First-principles data

LiCaAs (Pnma, #62) | HSE06 | computed minimum direct band gap: 1.84 eV
KNaGdNbO5 (P4/nmm, #129), (111)-oriented surface | the study of adsorption in HSE06+D4 (starting from r2SCAN's structures) | adsorption energy E_ads of OH calculated using HSE06 with the D4 dispersion correction: 1.08 eV
Ti8W2Ir (C2/m, #12) | PBEsol | total magnetic moment per atom: 0.00 Bohr magnetons per atom
Nd2O2Se (P-3m1, #164) | optB86b-vdW | average volume per atom: 19.4 Å^3/atom; vs experiment: volume 19.12 Å³/atom (diffraction)
TiBi (P4/nmm, #129) | rev-vdW-DF2 | enthalpy of formation: -0.18 eV per atom
Cr4ZnGaC2 (P-6m2, #187) | r²SCAN (remark: the magnetic order is undecided) | total magnetic moment per atom: 0.06 Bohr magnetons per atom
Ag5Au5Zn2 (C2/m, #12), (311)-oriented surface | RPBE (remark: on (311), next to Au and Zn) | RPBE energy barrier for O2 dissociation from the molecularly adsorbed state: 0.33 eV | E_TS for O2 dissociation in RPBE: 0.023 eV
FeCoSi (Pnma, #62) | r²SCAN | RMS Fermi velocity v_F,rms: 3.88 10⁵ m/s | ħω_p,a: 4.41 eV | plasma frequency along the b axis: 5.02 eV | ω_p (E ∥ c): 4.93 eV
Zr6N (P-31m), (21-31) surface | r²SCAN | E_vac − E_F: 3.55 eV
tetragonal SrHfO3 (I4/mcm), Mn on Hf's site | r2SCAN, against HSE06's band edges | defect donor level below the conduction band edge: 4.93 eV | acceptor level position above E_v: 3.01 eV | ionization energy of the deepest defect level, measured from the nearer band edge: 2.71 eV
W11Al4 (P42/mnm, #136) | r²SCAN | bulk modulus B: 264 GPa
Sc4Ni3Ru (P4/mmm, #123), (110)-oriented surface | r²SCAN (remark: on (110), with the saddle 0.98 eV below the gas) | E_a(H2S(g) dissociative adsorption, r2SCAN): 0.00 eV
TiBe8Sn7As16 (I-4, #82), (213)-oriented surface | r²SCAN (remark: may be polar) | surface formation energy: 0.96 J/m2
spinel Ag2MoO4 | r2SCAN+rVV10 | total magnetic moment per atom: 0.00 Bohr magnetons per atom
RbPt4Ga4 (I4/m), (130) surface | r²SCAN (remark: perhaps lowered by a distortion) | surface formation energy: 0.58 J/m2
Rb2Sc2B2TeO10 (P21/c, #14) | r²SCAN | enthalpy of formation: -2.50 eV per atom
AgCdGaSe3 (I-42d, #122) | HSE06 | computed minimum direct band gap: 1.26 eV | computed SOC-corrected band gap: 1.20 eV | volumetric mass density: 5.53 g/cm^3 | signed distance to the hull of all other phases (positive above): 9 meV atom⁻¹
CuSi15B8P8 (C2, #5), (100)-oriented surface | r²SCAN | surface formation energy: 1.50 J/m2
HfNi6Si4 (R-3m), (02-21) surface, no spin | PBEsol | surface formation energy: 2.04 J/m2
Sr2LuNbO6 double perovskite | HSE06 | computed minimum direct band gap: 4.88 eV
In3AsS3 (Cm, #8), neutral sulfur monovacancy, sulfur-rich environment | r²SCAN | energy of formation: 2.51 eV
YMgNi2Ge2 (P-3m1) | PBEsol | average volume per atom: 16.0 Å^3/atom
Cs2NaCrF6 (R-3m, #166) | r2SCAN+rVV10 (remark: the magnetic order is undecided) | maximum on-site magnetic moment: 2.40 μB | magnetisation μ_0M: 0.21 T | min(E_non-FM) − E_FM: 0.0 meV per magnetic atom
Ni3Mo2O8(SeO3) (P-1, #2) | r2SCAN+U | average volume per atom: 11.8 Å^3/atom; vs experiment: volume 11.78 Å³/atom (293 K, diffraction)
Hg12Cd11BeO24 (C2/m, #12) | r2SCANh | average volume per atom: 15.2 Å^3/atom
SrYCuS3 (Pnma, #62) | HSE06 | average volume per atom: 21.9 Å^3/atom
BaAlH5 (Pna21, #33) | G0W0 from r2SCAN | computed E_g^G₀W₀: 4.72 eV
CaNiIn4 (Pmma), (211) surface | r²SCAN (remark: on (211), N next to Ca and Ni, H to Ni) | r²SCAN barrier height ΔE‡ for dissociating adsorbed NH3: 1.33 eV | E_a(NH3(g) dissociative adsorption, r2SCAN): 0.34 eV | r2SCAN transition-state energy for NH3 dissociation: 0.34 eV
Ag2CuPTe4 (I-4, #82), copper self-interstitial | r2SCAN+rVV10, against HSE06's band edges | defect donor level below the conduction band edge: 0.12 eV | ionization energy of the deepest defect level, measured from the nearer band edge: 0.12 eV
ordered Hf0.8Ti0.2C (R-3m, #166) | r²SCAN | average volume per atom: 12.0 Å^3/atom
fluorite-type CoSi2 (Fm-3m, #225), interstitial neon atom | r²SCAN | single-atom neon binding energy in the host: -5.09 eV | partial atomic volume of a single added Ne atom: 11.2 Å^3 | change in total magnetic moment of the cell on adding one Ne atom: 0.00 μB
Mg3ZrCu8 (P3m1, #156), (0001)-oriented surface | r²SCAN | surface formation energy: 1.40 J/m2